compound & symmetry & case & theory & result & observed \\
\hline
SrZn$_4$S$_5$ & P2$_1$3, cubic & - & HSE06 hybrid DFT & theoretical least direct gap 3.35 eV & - \\
CdAl$_2$SiP$_4$ & Pc, monoclinic & - & HSE06 hybrid DFT & theoretical least direct gap 2.22 eV; theoretical band gap with spin-orbit coupling 2.15 eV & - \\
Y$_3$Sb & P4$_2$/n, tetragonal & - & GGA-PBEsol & bulk modulus 60 GPa & - \\
ScZr$_4$ZnSb$_2$ & I4/mcm, tetragonal & - & r2SCAN+rVV10 & volume 21.1 Å³/atom & - \\
Ga$_2$S$_3$ & R$\bar{3}$m, rhombohedral & - & r2SCAN+rVV10 & formation energy -0.67 eV/atom & Ga2S3 (Cc): formation enthalpy -122.8 kcal/mol (298 K) \\
beta-Ge$_3$N$_4$ & P6$_3$/m, hexagonal & - & HSE06 hybrid DFT & magnetic moment 0.00 μB/atom & - \\
AlHf$_2$TaN$_4$ & P6$_3$mc, hexagonal & - & r2SCAN meta-GGA & bulk modulus 251 GPa & - \\
Sc3HfN & P3m1 & - & r2SCAN meta-GGA & magnetic moment 0.00 μB/atom & - \\
In4GaAl3P8 & P1 & - & r2SCAN+rVV10 & bulk modulus 81 GPa & - \\
NaLi$_2$SF & I4/mcm, tetragonal & - & G0W0 from r2SCAN & theoretical band gap by G0W0 6.19 eV & - \\
Li$_3$YB$_2$N$_4$ & P$\bar{3}$m1, trigonal & - & DD-r2SCANH with spin-orbit coupling & theoretical band gap 5.10 eV & - \\
InGaO$_3$ & R3c, rhombohedral & - & r2SCAN meta-GGA & volume 11.0 Å³/atom & InGaO3 (P63/mmc): volume 11.42 Å³/atom (diffraction) \\
Cu4Te & P-3 & - & r2SCAN meta-GGA & density 7.46 g/cm³; cohesive energy 3.55 eV/atom; states at Fermi level 0.234 per eV per atom & - \\
BaLa$_9$Al$_2$N$_8$ & P4mm, tetragonal & - & r2SCAN meta-GGA & volume 20.9 Å³/atom & - \\
PtAlSn & F$\bar{4}$3m, cubic & (111)-oriented surface & GGA-PBEsol & surface energy 1.05 J/m2 & - \\
Y3Ge2 & R-3 & (01-15) surface & GGA-PBEsol & work function 3.71 eV & - \\
Sc$_7$Ge$_2$S$_6$ & Fm$\bar{3}$m, cubic & - & r2SCAN meta-GGA & theoretical band gap 0.00 eV & - \\
Sc$_3$V$_2$C$_4$ & R$\bar{3}$m, rhombohedral & - & r2SCAN meta-GGA & density 4.31 g/cm³; energy above competing phases 88 meV/atom; cohesive energy 6.33 eV/atom; states at Fermi level 0.57 per eV per atom & - \\
Y$_9$Bi$_5$O$_5$ & P4/n, tetragonal & - & r2SCAN+rVV10 & shear modulus 42 GPa; Young's modulus 108 GPa & - \\
B$_2$SbAs & I$\bar{4}$2d, tetragonal & - & HSE06+D3 & formation energy 0.10 eV/atom & - \\
CsNi$_8$Cu$_{12}$Te$_4$ & P4/mmm, tetragonal & - & r2SCAN+rVV10 & mean surface energy of the equilibrium shape 0.63 J/m²; share of the equilibrium shape on its main form of face 65 %; flatness of the equilibrium shape 3.61; elongation of the equilibrium shape 1; sphericity of the equilibrium shape 0.70; formation energy of a 5 nm particle 0.017 eV per atom & - \\
NiIr2O6 & P321 & - & r2SCAN meta-GGA & formation energy -0.92 eV/atom & - \\
MgGa2Sb2Te & Imm2 & - & r2SCAN+rVV10 & formation energy -0.39 eV/atom & - \\
IrB$_2$ & Pmmn, orthorhombic & - & r2SCAN meta-GGA & volume 9.5 Å³/atom & - \\